Al₂Ir₂CoMnZr₂ (No. 115) was studied in DFT (r2SCAN), where its electric field gradient V_zz at Al equals -0.39 ×10²¹ V/m², its η_Q(Al) equals 0.23, its absolute value of eQV_zz/h at the aluminum nucleus equals 1.37 MHz and its highest Al NQR frequency equals 0.407 MHz.
Within r²SCAN+rVV10, Ca2NiSi (R3m) is found to have a L* value of 76, a CIELAB a* of 7, a color parameter b* of 1 and a chroma in the CIE L*a*b* colour space of 7.
Within DFT (r2SCAN), calcium titanate-type magnesium aluminum oxide is found to have an elastic constant C44 of 167 GPa, an elastic constant C55 of 87.7 GPa and an elastic constant C66 of 85.2 GPa.
Y₆GeBi₂Te₃ (No. 12) was studied in r²SCAN+rVV10, where its electric field gradient V_zz at Ge equals -1.32 ×10²¹ V/m², its η_Q(Ge) equals 0.95, its absolute value of eQV_zz/h at the germanium nucleus equals 6.26 MHz, its highest Ge NQR frequency equals 0.963 MHz, its electric field gradient V_zz at Bi equals 3.72 ×10²¹ V/m² and its η_Q(Bi) equals 0.53.
Within r²SCAN+rVV10 shifted to the HSE06 gap, hexagonal barium iodide is found to have a direct optical absorption onset E_onset at 1 μm⁻¹ of 4.66 eV, a calculated absorption onset relative to the band gap of 0.78 eV, a direct optical absorption onset E_onset at 10 μm⁻¹ of 5.14 eV, an α_direct at λ = 589 nm of 0.00 per μm and an ideal solar cell efficiency η (thickness L = 0.5 μm, direct absorption) of 0.0 %.
Within r²SCAN+rVV10, cesium hexachlororhenate (Cs₂ReCl₆) (No. 225) is found to have a calculated band-gap energy of 1.86 eV.
Mg2Rh5B2As (P4/mbm) was studied in DFT (r2SCAN), where its reflectivity at 450 nm equals 48 %, its reflectivity at 550 nm equals 50 %, its reflectivity at 633 nm equals 50 % and its reflectivity at 650 nm equals 50 %.
C₅H₁₁Cl₂N₃ (No. 4) was studied in r²SCAN+rVV10, where its B/G ratio equals 2.42, its longitudinal sound velocity v_L equals 4.15 km s⁻¹, its transverse sound velocity equals 2.15 km s⁻¹, its mean sound velocity v_m equals 2.40 km s⁻¹, its Debye temperature θ_D equals 335 K and its minimum lattice thermal conductivity κ_min equals 1.0 W/(m·K).
In the lab, V2O5 (orthorhombic layered (Pmmn)) shows an optical gap of 2.38 eV (optical reflectance). vanadium(V) oxide (V₂O₅) (No. 63) was studied in DFT (r2SCAN), where its non-SOC r2SCAN band gap equals 2.49 eV.
Within DFT (r2SCAN), Sr2Pt4P3 (I-4m2) is found to have a real part of the relative permittivity at 633 nm of 2.3 and a dielectric loss factor ε″ at 633 nm wavelength of 13.
α-zirconium (No. 194) was studied in DFT (r2SCAN), where its Fermi-level density of states equals 0.76 per eV per atom.
Within DFT (r2SCAN), Sn₃NiCa (No. 65) is found to have an ε″ (interband, 0.5 eV) of 40, an ε″ (interband, 0.75 eV) of 24, an ε″ (interband, 1 eV) of 22, an ε″ (interband, 1.25 eV) of 19, an ε″ (interband, 1.5 eV) of 18 and an ε″ (interband, 2 eV) of 21.
AlHg₂KBr₄ (No. 1) was studied in r²SCAN+rVV10, where its electron band mass equals 0.81 mₑ.
Within DFT (r2SCAN), GaCrTaC (No. 164) is found to have a net magnetization of 0.00 μ_B/atom.
Within r²SCAN+rVV10, NiCeRbSe₃ (No. 63) is found to have a max. atomic-sphere spin moment m_s of 1.00 μ_B.
C₁₁H₁₁N₃S₂ (No. 2) was studied in r²SCAN+rVV10, where its elastic constant C45 equals -1.0 GPa, its elastic constant C46 equals 2.5 GPa and its elastic constant C56 equals 0.3 GPa.
orthorhombic samarium cobalt oxide was studied in r²SCAN+U, where its electric field gradient V_zz at Co equals -0.67 ×10²¹ V/m², its η_Q(Co) equals 0.83, its absolute value of eQV_zz/h at the cobalt nucleus equals 6.81 MHz and its highest Co NQR frequency equals 1.35 MHz.
Bi₂NiNb₄ (No. 140) was studied in DFT (r2SCAN) (remark: metallic, and in good metals electrons carry most of the heat), where its B/G ratio equals 2.03, its longitudinal sound velocity v_L equals 4.32 km s⁻¹, its transverse sound velocity equals 2.36 km s⁻¹, its mean sound velocity v_m equals 2.63 km s⁻¹, its Debye temperature θ_D equals 289 K and its minimum lattice thermal conductivity κ_min equals 0.69 W/(m·K).
Within r²SCAN+U, vanadium(III) metaphosphate (VP₃O₉) (No. 19) is found to have a m(V) of 1.56 μ_B.
Within DFT (r2SCAN), WCoP2 (P63/mmc) is found to have a number of 5d electrons per tungsten atom in filled states of 5.2, an E_F-referenced center of mass of the occupied W 5d partial DOS of -3.59 eV, a number of 3d electrons per cobalt atom in filled states of 8.0, an E_F-referenced center of mass of the occupied Co 3d partial DOS of -2.33 eV, a number of 3p electrons per phosphorus atom in filled states of 3.5 and an E_F-referenced center of mass of the occupied P 3p partial DOS of -5.08 eV.
Within DFT (r2SCAN), Mo2Cr4Zn3C3 (C2/c) is found to have a number of 4d electrons per molybdenum atom in filled states of 5.2, an E_F-referenced center of mass of the occupied Mo 4d partial DOS of -3.17 eV, a number of 3d electrons per chromium atom in filled states of 5.2, an E_F-referenced center of mass of the occupied Cr 3d partial DOS of -2.56 eV, a number of 3d electrons per zinc atom in filled states of 9.9 and an E_F-referenced center of mass of the occupied Zn 3d partial DOS of -7.30 eV.
NaTl2F7 (R-3m) was studied in DFT (r2SCAN), where its number of 6s electrons per thallium atom in filled states equals 0.6, its occupied Tl 6s band centre relative to the VBM equals -4.52 eV, its number of 6p electrons per thallium atom in filled states equals 0.5, its occupied Tl 6p band centre relative to the VBM equals -2.46 eV, its number of 2p electrons per fluorine atom in filled states equals 5.6 and its occupied F 2p band centre relative to the VBM equals -1.33 eV.
Fe₉Ta₂Y (No. 166) was studied in DFT (r2SCAN), where its saturation magnetic polarisation J_s equals 1.28 T and its spin polarization ratio at the Fermi level equals 8 %.
ReCs₂O₂Cl₄ (No. 139) was studied in r²SCAN+rVV10, where its VB1–VB2 splitting in the spin channel of the VBM equals 0.79 eV.